Computed values

Q: What does r2SCAN+SOC give for Ta2Ti3NbMo10 (space group Amm2) (remark: doubtful: it includes the strain energy of another functional's geometry)?
A: The formation energy is -0.11 eV per atom.

In experiments on undoped Bi4Si3O12 (I-43d), the optical gap is 4.35 eV (single crystal, transmission cut-off wavelength).
Q: What does HSE06 give for V substituting for Si in Bi4Si3O12 (space group I-43d) (1 in 6) (remark: doubtful)?
A: The calculated widest gap near the Fermi level is 3.030 eV.

Task: estimate the HSE06 result for a slab model of the (101) surface of V8Pt (about 11 Å thick ({310} on the underlying cubic axes)) (remark: doubtful: this k-mesh is coarse for a metal).
Answer: work function 3.73 eV

Q: What does r2SCAN give for AgCuAl2Se4 (100) (space group I-42m) (14.0 Å film)?
A: The electron affinity is 4.90 eV.

Q: What does MACE-MPA-0 (machine-learned potential) give for TiNb3C3 (space group R3m)?
A: The volume is 12.3 Å³ per atom.

Task: estimate the r2SCAN result for TiPtGe2 (space group Pmc21).
Answer: lattice constant a 3.481 Å, lattice constant b 6.420 Å, lattice constant c 5.977 Å, density 9.652 g/cm³, mean distance to the nearest neighbour 2.549 Å and shortest distance between two atoms 2.510 Å

Task: estimate the HSE06 result for Sr3IrN3 (0001) (space group P63/m) (7.9 Å film).
Answer: work function 2.93 eV

Task: estimate the HSE06 result for S substituting for Se (site 3 of 3) in Sc6BSe5 (space group C2/m) (1 in 15).
Answer: density of states within about 0.4 eV of the Fermi level 0.357 states/eV per atom

Task: estimate the r2SCAN result for La3Au2Si4 (010) (space group C2/m) (4.2 Å film).
Answer: surface energy 1.20 J/m²

Task: estimate the PBEsol result for hexagonal perovskite barium nickelate.
Answer: bulk modulus 97 GPa

Task: estimate the HSE06 result for Na2AgBi3ZrS8 (space group C2/m).
Answer: volume 24.3 Å³ per atom

Task: estimate the PBEsol+DMFT result for a (110) film of MnCoPtGa (about 8 Å thick, with Fe for the outermost Co).
Answer: calculated band gap 0.00 eV

Task: estimate the r2SCAN result for the (110) surface of HoCu2In (space group Fm-3m) (4.6 Å film) (remark: doubtful: it includes the strain energy of another functional's geometry).
Answer: surface energy 0.92 J/m²

Task: estimate the MACE-MPA-0+D3(BJ) (machine-learned potential) result for La3ScN2O3 (space group Cm).
Answer: formation energy -2.60 eV per atom

Q: What does PET-OMAD-S (machine-learned potential) give for Mo substituting for Ir (site 2 of 2) in TaIr (space group Pmma) (1 in 12) (remark: doubtful: the cell, or its vacuum, may be too small for this result)?
A: The substitution energy is 1.57 eV.

Q: What does PBEsol give for Cu incorporated on the Ni sublattice (site 2 of 5) in MnFe5CoNi5 (space group P4mm) (20% Cu)?
A: The density of states within about 0.4 eV of the Fermi level is 1.001 states/eV per atom, the spin polarisation near the Fermi level is -11.21 %, the net spin moment of the cell is 15.25 μB and the largest spin moment on one atom is 2.520 μB.

Task: estimate the optB88-vdW result for the (11-20) surface of BaSrNCl (space group R3m) (3.9 Å film).
Answer: calculated smallest direct gap 0.942 eV

Task: estimate the PBEsol+DMFT result for Pb incorporated on the Al sublattice (14-fold site) in LaCr4Al8 (space group C2/m) (1 in 16).
Answer: largest lasting moment of a d shell in the paramagnet 1.047 μB and largest instantaneous moment of a d shell 2.279 μB

Q: What does HSE06 give for Ir4CuGa3 (100) (space group I4/mmm) (4.2 Å film)?
A: The calculated band gap is 0.00 eV.

Task: estimate the LDA result for S incorporated on the N sublattice (4-fold site) in LiCaMgSiN3 (space group C2/m) (1 in 12).
Answer: net spin moment of the cell 1.001 μB and largest spin moment on one atom 0.057 μB

Q: What does HSE06 give for Ca4S3 (10-11) (space group R-3m) (10.2 Å film)?
A: The density of states within about 0.2 eV of the Fermi level is 0.230 states/eV per atom.

Q: What does PET-MAD-S 1.6 (machine-learned potential) give for CsKCd2Sb2 (space group P-3m1) (remark: without LO-TO splitting)?
A: The highest zone-center phonon frequency is 162 cm⁻¹.

Q: What does PBEsol give for a neutral Cd-on-Mg antisite defect in Mg2Cd3S5 (space group Imm2) (30-atom cell)?
A: The calculated widest gap near the Fermi level is 1.560 eV and the calculated gap between filled and empty levels is 1.560 eV.

Q: What does HSE06 give for CsPbTlBr6 (11-20) (space group P312) (7.5 Å film)?
A: The surface energy is 0.03 J/m².